Simulation summary

* rock salt zirconium(III) nitride, Hf_{Zr} center, site fraction 1/16: r²SCAN density of states within about 0.4 eV of the Fermi level 0.309 states/eV per atom
* PbSiGe2 (space group #115), V_{Ge}^0 center, 32-atom simulation cell: GGA-PBEsol density of states within about 0.4 eV of the Fermi level 0.297 states/eV per atom
* Li3Au (space group #225), Ga_{Li} center (next to 8 Li), site fraction 1/24: GGA-PBE density of states within about 0.4 eV of the Fermi level 0.330 states/eV per atom
* BaLaCuBO5 (space group #100), In_{Cu} center, site fraction 1/4: vdW-DF-cx density of states within about 0.4 eV of the Fermi level 0.044 states/eV per atom
* InAl3C3 (space group #187), Al_{i}^0 center, 28-atom simulation cell: GGA-PBEsol density of states within about 0.4 eV of the Fermi level 0.146 states/eV per atom
* C15 LuFe2: GGA-PBE density of states within about 0.4 eV of the Fermi level 0.928 states/eV per atom, spin polarisation near the Fermi level -9.52 %, largest spin moment on one atom 1.823 μB; vs observed: ordered moment 1.7 μB (C15 cubic Laves, for Fe, neutron diffraction)
* Ta3Nb3As2P4 (space group Cm), Hf substituting for Ta (site 2 of 3), 16.7% Hf: rev-vdW-DF2 density of states within about 0.4 eV of the Fermi level 0.295 states/eV per atom
* Sn2Si4C5Ge (space group Pm), In substituting for Sn (4-fold site), 1 in 4: r²SCAN density of states within about 0.4 eV of the Fermi level 0.089 states/eV per atom
* Sn3PbGe4Si4 (space group #1): GGA-PBEsol density of states within about 0.4 eV of the Fermi level 0.177 states/eV per atom, energy of mixing from SnGeSi and PbGeSi in the Ima2 structure 10.41 meV/atom
* Ir3Co8Ni3 (space group #156), Fe_{Co} center (site 2 of 8), x_Fe = 4.17%: GGA-PBE density of states within about 0.4 eV of the Fermi level 1.202 states/eV per atom, spin polarisation near the Fermi level -37.85 %, net spin moment of the cell 51.27 μB, largest spin moment on one atom 2.637 μB
* θ-Al2Cu, V_{Cu}^0 center, 24-atom simulation cell: GGA-PBEsol density of states within about 0.4 eV of the Fermi level 0.368 states/eV per atom
* ZrTi2N3 (space group #139), V_{N}^0 center (next to 5 Ti and 1 Zr), 30-atom simulation cell: GGA-PBE density of states within about 0.4 eV of the Fermi level 0.442 states/eV per atom
* CaCu5-type YCu5: GGA-PBEsol density of states within about 0.4 eV of the Fermi level 0.523 states/eV per atom
* Fe2AsI, sheet: DFT-LDA density of states within about 0.4 eV of the Fermi level 0.665 states/eV per atom, spin polarisation near the Fermi level -1.75 %, largest spin moment on one atom 2.507 μB
* MnFeNi6 (space group #123), Li_{Ni} center (next to 4 Mn and 8 Ni), -2% equibiaxial strain parallel to (001), Li doping level 4.17%: GGA-PBEsol density of states within about 0.4 eV of the Fermi level 0.830 states/eV per atom, spin polarisation near the Fermi level -16.73 %, net spin moment of the cell 37.45 μB, largest spin moment on one atom 3.237 μB
* L12 Pt3Fe (space group #221): GGA-PBEsol (remark: doubtful) density of states within about 0.4 eV of the Fermi level 1.017 states/eV per atom, spin polarisation near the Fermi level -33.26 %